Crystal & Space group & System & Functional & Remark & Result & lab value \\
\hline
Mn$_2$FeAs & F$\bar{4}$3m & +1% isotropic strain within the (110) plane & BEEF-vdW & doubtful & density of states within about 0.2 eV of the Fermi level 0.742 states/eV per atom; mean Fermi velocity 1.689 10⁵ m/s; spin polarisation near the Fermi level 97.56 %; largest spin moment on one atom 2.679 μB & - \\
Ca$_3$PbSe$_4$ & I4/mmm & - & PET-OMat-S (machine-learned potential) & - & transverse speed of sound in a polycrystal 2.479 km/s; elastic Debye temperature 271.3 K & - \\
Be$_8$CoIrAl$_2$ & P$\bar{4}$m2 & uniaxially strained by +1% along [100], zero transverse strain & DFT (PBEsol) & - & computed smallest direct gap 0.612 eV & - \\
R-phase NiTi & P$\bar{3}$ & +2% isotropic strain within the (0001) plane & vdW-DF-cx & - & density of states within about 0.4 eV of the Fermi level 1.266 states/eV per atom & - \\
KBiSTe & R3m & - & DFT (r2SCAN) & - & lowest optical phonon at the zone centre (negative if imaginary) 59.48 cm⁻¹ & - \\
tellurium disulfide (TeS$_2$) & P6$_3$/mmc & - & rev-vdW-DF2 & - & formation energy 0.18 eV/atom & - \\
InP & Pm-3m & - & GW (G0W0 from PBEsol) & - & mean Fermi velocity 8.751 10⁵ m/s & - \\
TaTi5Fe4Cu2 & I4/mmm & - & EAM (force field) & - & shear modulus (Hill average) 49.58 GPa; Young's modulus (Hill average) 132.9 GPa; elastic constant C11 236.2 GPa; elastic constant C12 54.40 GPa; elastic constant C13 125.4 GPa; elastic constant C33 165.5 GPa & - \\
YNb$_2$Ru$_3$ & P4/mmm & - & MACE-MPA-0 (machine-learned potential) & - & lowest optical phonon at the zone centre (negative if imaginary) 68.06 cm⁻¹ & - \\
iron monoboride (FeB) & Pnma & ferromagnetic configuration & BLYP & - & density of states within about 0.2 eV of the Fermi level 0.788 states/eV per atom; spin polarisation near the Fermi level -75.98 %; largest spin moment on one atom 1.156 μB & FeB (Pnma): ordered moment 1.1 μB (for Fe, 4 K, magnetisation) \\
Y$_6$WO$_{12}$ & R$\bar{3}$ & at 12 GPa & DFT (r2SCAN) & - & median energy of the optical transitions 9.511 eV & - \\
ordered In$_{0.5}$Ga$_{0.5}$Se$_{0.5}$Te$_{0.5}$ & R3m & - & rVV10 & - & volume 31.1 Å³/atom & - \\
TaSnSi$_4$CGe$_5$ & R3 & - & hybrid DFT (HSE06) & - & density of states within about 0.4 eV of the Fermi level 0.296 states/eV per atom & - \\
Pb$_4$SbAsBr$_2$ & I$\bar{4}$m2 & +4.5% isotropic strain within the (001) plane & DFT (PBEsol) & - & computed band gap 0.00 eV & - \\
chromium phosphorus tetrasulfide (CrPS$_4$) & - & ultrathin sheet & hybrid DFT (HSE06) & - & net magnetic moment 0.50 μB/atom & - \\
Sn3Nb2SSe9 & P3m1 & - & r²SCAN+rVV10 & - & formation energy -0.62 eV/atom & - \\